Simulation summary

compound  symmetry  case  functional  remark  result  experimental value
Rb2AgYF6  Fm-3m, cubic  -  GGA-PBEsol  -  onset of strong absorption (10 per μm) 6.292 eV; reflectance at 589 nm 5.000 %; refractive index at 589 nm 1.576; extinction coefficient at 589 nm 0.000; refractive index at 193 nm 1.939; extinction coefficient at 193 nm 0.219  -
IrCu4Ag  P3m1, trigonal  -  r2SCAN meta-GGA  -  formation energy 0.15 eV/atom  -
LaSF  P4/nmm  -0.5% biaxial strain in the (001) plane  GGA-PBEsol  -  hole mass (harmonic mean over directions) 1.209 m_e; energy relative to the unstrained cell 0.460 meV/atom; mean in-plane stress, positive in tension -0.799 GPa  -
C3H20N4O10  Fmm2, orthorhombic  -  DD-r2SCANH  -  calculated band gap 9.35 eV  -
BaAsO3  Fm-3m, cubic  -  r2SCAN meta-GGA  -  volume 13.1 Å³/atom  -
hcp Al  P63/mmc  at 5 GPa  r2SCAN meta-GGA  -  density of states within about 0.2 eV of the Fermi level 0.375 states/eV per atom; mean Fermi velocity 14.92 10⁵ m/s; enthalpy relative to the bcc structure -81.64 meV/atom  -
UCuC2  P4/nmm, tetragonal  -  GGA-PBEsol  -  formation energy 0.01 eV/atom  -
KAgH3  I4/mmm, tetragonal  -  GW (G0W0 from r2SCAN)  -  calculated band gap 0.98 eV  -
Na2Cd2AsP  P-4m2, tetragonal  -  r2SCAN meta-GGA  doubtful: the gap is so narrow that the bands may be inverted  hole mass (harmonic mean over directions) 0.070 m_e  -
Cu2InAlSe4  Aem2, orthorhombic  -  r2SCAN0  -  calculated band gap 1.57 eV  -
open-framework elemental silicon (Si24)  -  -0.8% [001] uniaxial strain  GGA-PBEsol  -  hole mass (harmonic mean over directions) 0.296 m_e; energy relative to the unstrained cell 0.542 meV/atom; uniaxial stress, positive in tension -0.989 GPa  unstrained Si (Fd-3m): hole mass 0.49 m_e (300 K)
Ni4Sn3Bi  Cm, monoclinic  -  SG4  -  density of states within about 0.2 eV of the Fermi level 0.493 states/eV per atom  -
Rb2LaBiS4  P2/m, monoclinic  under an applied pressure of 1 GPa  TASK  -  mean electron effective mass 0.47 m_e  -
GaIn5P3Sb3  Pmm2, orthorhombic  -  r2SCAN meta-GGA  -  formation energy -0.27 eV/atom  -
Cu2MnSiS3Se  Cm, monoclinic  under an applied pressure of 2.5 GPa  optPBE-vdW  -  net magnetic moment 0.62 μB/atom  -
palladium monotelluride (PdTe)  Fm-3m, cubic  -  r2SCAN meta-GGA  -  volume 21.6 Å³/atom  PdTe (P63/mmc): volume 21.17 Å³/atom (diffraction)
C4H10Cl2N10Zn  C2/c, monoclinic  under an applied pressure of 4 GPa  HISS  -  calculated band gap 6.34 eV  -
NaTaI6  C2/m, monoclinic  -1% biaxial strain parallel to (010)  HSE06+D3  -  calculated smallest direct gap 1.851 eV; energy relative to the unstrained cell 0.696 meV/atom; mean in-plane stress, positive in tension -0.249 GPa  -
V2MoC2  Cmc21  -  MS-B86bl  doubtful: it includes the strain energy of another functional's geometry  formation energy -0.38 eV/atom  -
Ta2TiWN2  P2_1/m, monoclinic  -  r2SCAN meta-GGA  -  volume 12.5 Å³/atom  -
Mn5Al6  Immm, orthorhombic  -  HSE06 hybrid DFT  doubtful  volume 15.7 Å³/atom  -
Mo4Al3  Fmmm, orthorhombic  -  r2SCAN meta-GGA  -  formation energy -0.13 eV/atom  -
Hf5TaSiC3  P3m1, trigonal  -  revTPSS  -  density of states within about 0.2 eV of the Fermi level 0.487 states/eV per atom  -
FeNbF6  Fm-3m, cubic  under an applied pressure of 1.5 GPa  GGA-PBEsol  -  net magnetic moment 0.38 μB/atom  -